Calculated properties

WC gives praseodymium oxysulfide (P$\bar{3}$m1) a density of states within about 0.2 eV of the Fermi level of 3.292 states/eV per atom, a spin polarisation near the Fermi level of 100 % and a largest spin moment on one atom of 1.899 μB.

evGW0@PBEsol predicts that Sc5GaN6 (C2/m) (+3% biaxial strain in the (001) plane, other dimensions held) has a calculated band gap of 1.69 eV.

Experimentally, unstrained Ge3Bi2Te6 (R-3m) has a band gap of 0.24 eV (0 K, intrinsic conductivity against temperature). HSE12 gives Ge$_{3}$Bi$_{2}$Te$_{6}$ (R3m) (+0.75% uniaxial strain along [11-20]) a calculated band gap of 0.00 eV.

DFT-PBEsol gives vacancy-ordered double perovskite Rb$_{2}$SeBr$_{6}$ (-1.2% uniaxial strain along [111]) a volume of 31.7 Å³ per atom.

DFT-r2SCAN gives AuZn$_{2}$Ga (P4/mmm) a volume of 16.0 Å³ per atom.

AM05 gives Sc$_{2}$Sb$_{2}$Se$_{3}$Te$_{3}$ (Imm2) (remark: doubtful: it includes the strain energy of another functional's geometry) a formation energy of -0.61 eV per atom.

r2SCAN+rVV10 gives MnBr$_{2}$Cl (Ama2) a density of 3.986 g/cm³, a mean distance to the nearest neighbour of 2.462 Å, a lattice constant a of 6.097 Å, a lattice constant b of 6.323 Å, a lattice constant c of 10.81 Å and a mean distance from the Mn site to its 6 nearest neighbours of 2.487 Å.

DFT-HSE06 predicts that Al$_{3}$S$_{4}$ (C2/m) has a density of states within about 0.2 eV of the Fermi level of 0.130 states/eV per atom.

DFT-r2SCAN predicts that PdAg$_{3}$Au$_{3}$In$_{5}$ (P3m1) has a density of 10.18 g/cm³ and a mean distance to the nearest neighbour of 2.841 Å.

TM predicts that PdPtB (Pmn2$_{1}$) has a calculated band gap of 0.00 eV.

DFT-HSE06 predicts that Rb2TiWN4 (I-4) has a calculated smallest direct gap of 2.821 eV and a hole mass (harmonic mean over directions) of 0.661 m_e.

DFT (LDA) gives PdSiS4 (P2/m) a volume of 17.1 Å³ per atom.